formula	symmetry	system	theory	remark	result	experiment
tetragonal GaNiPt2	P4/mmm, No. 123	+6.75% [001]/[100] shear strain	SCAN+rVV10	-	net magnetization 0.23 μB per atom	-
trigonal Mg5SrP4	P-3m1, No. 164	-	DFT (r2SCAN)	-	mean atomic volume 21.2 Å³ per atom	-
hexagonal perovskite NiBaO3	-	uniaxially strained by -1% along [0001]	OFR2	-	elastic strain energy 1.080 meV atom⁻¹; tension-positive uniaxial stress -2.521 GPa	-
rhombohedral AlCuSr2	R3m, No. 160	-	hybrid DFT (HSE06)	-	formation energy per atom -0.13 eV per atom	-
CsMgAgTe2	Cmme	-	r2SCAN+D3(BJ)	without LO-TO splitting	highest-frequency Γ mode without LO–TO splitting 297 1/cm	-
trigonal ordered W0.25Mo0.75S0.25Se1.75	P3m1, No. 156	4.5 GPa	HSE06+D3(BJ)	-	calculated bandgap energy 0.75 eV	-
SrCaS2	R-3m	-	DFT (PBEsol)	-	formation energy per atom -2.21 eV per atom	-
wurtzite MgSe	-	+0.75% (11-20) biaxial strain	DFT (PBEsol)	-	εs 7.4	-
tetragonal Zn4HfSc3	P4/mmm, No. 123	-	DFT (PBEsol)	-	intrinsic resistivity at 300 K 43.5 μΩ·cm	-
cubic CsPN2	Fd-3m, No. 227	-	DFT (r2SCAN)	-	formation energy per atom -0.51 eV per atom	-
monoclinic Li2GeSeTe	P2_1/m, No. 11	-	DFT (PBEsol)	without LO-TO splitting	highest-frequency Γ mode without LO–TO splitting 405 1/cm	-
Sc2AlN3	I4/mmm	-	hybrid DFT (HSE06)	without LO-TO splitting	highest-frequency Γ mode without LO–TO splitting 749 1/cm	-
tetragonal ZnCuAgSiTe4	I-4, No. 82	-	DFT (LDA)	-	formation energy per atom -0.11 eV per atom	-
orthorhombic ordered AgTe0.5S0.5	Cmc2_1, No. 36	-	OFR2	-	mean atomic volume 24.0 Å³ per atom	-
monoclinic ordered AlSeCl0.5Br0.5	Cm, No. 8	-	r2SCAN+D3(BJ)	-	mean atomic volume 28.3 Å³ per atom	-
Sr2PdH4	I4/mmm	-	DFT (PBEsol)	-	lowest Γ-point phonon frequency excluding acoustic modes (imaginary reported as negative) 93.12 1/cm	-
tetragonal ordered K3Au2Br0.5Cl0.5	I4/mmm, No. 139	-	hybrid DFT (HSE06)	-	mean atomic volume 31.7 Å³ per atom	-
tetragonal ordered CoNiAs0.25P0.75	I4mm, No. 107	2.5 GPa	r2SCAN+SOC	-	mean atomic volume 11.1 Å³ per atom	-
cubic PbSnPd6	Fm-3m, No. 225	-	DFT (PBEsol)	-	B0 169 GPa	-
triclinic KB3S5	P1, No. 1	uniaxially strained by +1.2% along [010]	hybrid DFT (HSE06)	without LO-TO splitting	highest-frequency Γ mode without LO–TO splitting 986 1/cm	-
orthorhombic BiLiRb2	Cmcm, No. 63	+1% (001) biaxial strain	hybrid DFT (HSE06)	-	lowest Γ-point phonon frequency excluding acoustic modes (imaginary reported as negative) 39.40 1/cm	-
Ba6Co2NiGe3	Cm	-	DFT (PBEsol)	-	density of states within about 0.4 eV of the Fermi energy 1.004 states/eV per atom; spin polarisation near the Fermi level -10.78 %; highest zone-center phonon frequency of the computed cell 213.9 1/cm; largest atomic spin magnetic moment 0.648 μB; energy of mixing ΔE_mix (reference states: Ba2NiGe and Ba2CoGe, both in space group R3m) 0.463 meV atom⁻¹	-
TaOsP	P-62m	-	HSEsol	-	density of states within about 0.2 eV of the Fermi energy 0.559 states/eV per atom	-
triclinic CuCs3F6	P-1, No. 2	-	DFT (PBEsol)	without LO-TO splitting	highest-frequency Γ mode without LO–TO splitting 464 1/cm	-
triclinic ZnAu2GeTe2Se2	P1, No. 1	-	DFT (LDA)	-	mean atomic volume 24.6 Å³ per atom	-
Ba2Mg2Al5Ga	C222	-	hybrid DFT (HSE06)	-	mean atomic volume 24.9 Å³ per atom	-
tetragonal ordered Rb0.75K0.25NaS	I4mm, No. 107	-	MACE-MPA-0 (machine-learned potential)	-	formation energy per atom -1.07 eV per atom	-
orthorhombic perovskite InYO3	-	-0.8% (010) biaxial strain	DFT (PBEsol)	-	mean atomic volume 12.8 Å³ per atom	unstrained InYO3 (P63cm): volume 13.86 Å³/atom (diffraction)
Ta2GaC MAX phase	P63/mmc	+2.4% uniaxial strain along [1-100]	WC	-	calculated bandgap energy 0.00 eV	-
tetragonal CdBa4Te5	I4/mmm, No. 139	-	DFT (r2SCAN)	without LO-TO splitting	highest-frequency Γ mode without LO–TO splitting 158 1/cm	-
tetragonal ZnMgLa2N	P4/mmm, No. 123	3 GPa	DFT (PBEsol)	without LO-TO splitting	highest-frequency Γ mode without LO–TO splitting 583 1/cm	-
monoclinic AlBN2	Pm, No. 6	uniaxially strained by -1% along [100]	DFT (LDA)	doubtful: it relaxed to a cell whose proportions differ from the given one's by over 8%	lowest Γ-point phonon frequency excluding acoustic modes (imaginary reported as negative) 265.1 1/cm	-